Calculated properties

O12PtTi5 in P2_12_12 / r2SCAN / magnetic moment 0.00 μB per atom
HoInS4Tl2 in R-3m / r2SCAN+rVV10 / density 6.90 g/cc / ΔE vs. competing phases 5 meV atom⁻¹
(10-17) Al5Co3MnNi surface in R3m / r2SCAN / E_surf 2.09 J/m²
Ba3ClF12ISr4 in P-6 / r2SCAN / density 5.03 g/cc / E_coh 5.19 eV/atom
B2CrGaO6 in R-3 / r2SCAN / V/N 8.6 A^3/atom
P4S10 in P-1 / r2SCAN+D4 / V/N 25.4 A^3/atom
CTeZr3 in Cmcm / r2SCAN / V/N 18.9 A^3/atom
LaWN3 in Pca21 / HSE06 / calculated smallest direct band-gap energy Eg,dir 1.71 eV / calculated Eg^SOC 1.71 eV / density 9.46 g/cc / ΔE vs. competing phases -53 meV atom⁻¹; vs measured: LaWN3 (R3c): smallest direct gap = 2.2 eV (powder), band gap = 1.2 eV (powder)
(001) Ca2ErO6Ta surface in P2_1/c / band alignment (HSE06, as a correction to r2SCAN) (remark: from the mean of two faces 1.2 eV apart; about 1.0 eV more on a face of like energy) / lower of the electron and hole barriers from GaAs (HSE06, most stable facet) 1.11 eV
AlCdMgN5Si2 in I-42d / HSE06 / V/N 10.9 A^3/atom
PoTe2 in Pnnm / r2SCAN+rVV10 / V/N 39.2 A^3/atom
ordered MgTe0.25Se0.75 in Pmn2_1 / r2SCAN+rVV10 / magnetic moment 0.00 μB per atom
Mg8N40RhTi31 in P4/m / r2SCAN / magnetic moment 0.00 μB per atom
Ca8NiO72Sr16Ti23 in P4/mmm / r2SCAN / formation energy from the elements -3.38 eV/atom
SrTa2O6 in Pnma / r2SCAN (remark: no self-trapped carrier was found) / self-trapping energy EST for electrons 0.00 eV / small electron polaron binding energy on a metal or metalloid site 0.00 eV
Mg3Si4O10(O2) in Cc / HSE06 / calculated smallest direct band-gap energy Eg,dir 5.52 eV
HfSb2 in P4/nmm / r2SCAN+rVV10 / magnetic moment 0.00 μB per atom
CdInF3 in Pnma / r2SCAN+rVV10 / calculated bandgap energy 2.60 eV
KNbTe2 in P6_3/mmc, start: r²SCAN / G0W0@r2SCAN / min. Eg^dir (G0W0, r2SCAN start) 0.89 eV / ΔEg (direct minus fundamental, G0W0 from r²SCAN) 0.03 eV
O12P3TaTi in R-3 / r2SCAN / incompressibility 81 GPa
CsLiAl4Sb2Te4 in P1 / optB86b-vdW / density 4.35 g/cc / ΔE vs. competing phases 22 meV atom⁻¹
MgV2O6 in R-3 / r2SCAN / magnetic moment 0.00 μB per atom
(110) AlBeGaGeN4 surface in Pc / r2SCAN / E_surf 1.94 J/m²
Th3Mn in Cmcm / r2SCAN / V/N 28.5 A^3/atom
(30-1) N5NaTa2Ti2 surface in C2/m / r2SCAN / E_surf 1.18 J/m²
(101) Cu6Ga6Y surface in Immm / r2SCAN (remark: on the YCu2Ga2 side of (101), N next to Y, H to Cu and Y) / r²SCAN barrier height ΔE‡ for dissociating adsorbed NH3 1.06 eV / ETS for NH3 dissociation in r2SCAN -0.07 eV
As12Sn3Sr14 in R3 / r2SCAN+rVV10 / calculated bandgap energy 1.21 eV
HfO3Zn in R-3 / HSE06+D3 / magnetic moment 0.00 μB per atom
La4O19Pt6 in P-3m1 / r2SCAN / V/N 13.9 A^3/atom
(100) Hf6N8Ti surface in Fm-3m / r2SCAN (remark: on the Hf2TiN4 side of (100), next to Hf and N) / kinetic barrier to dissociative adsorption of H2 gas with the r2SCAN meta-GGA 0.2 eV / r²SCAN barrier height ΔE‡ for dissociating adsorbed H2 0.38 eV / ETS for H2 dissociation in r2SCAN 0.20 eV / r2SCAN dissociative adsorption energy of H2 (adjacent fragments) -0.45 eV
EuGe15SiTe31 in P1 / r2SCAN+rVV10 / density 5.42 g/cc / ΔE vs. competing phases 52 meV atom⁻¹ / E_coh 3.12 eV/atom
BeHg3S4 in I-42m / r2SCAN / formation energy E_f of the most favorable swap defect between two different elements 0.46 eV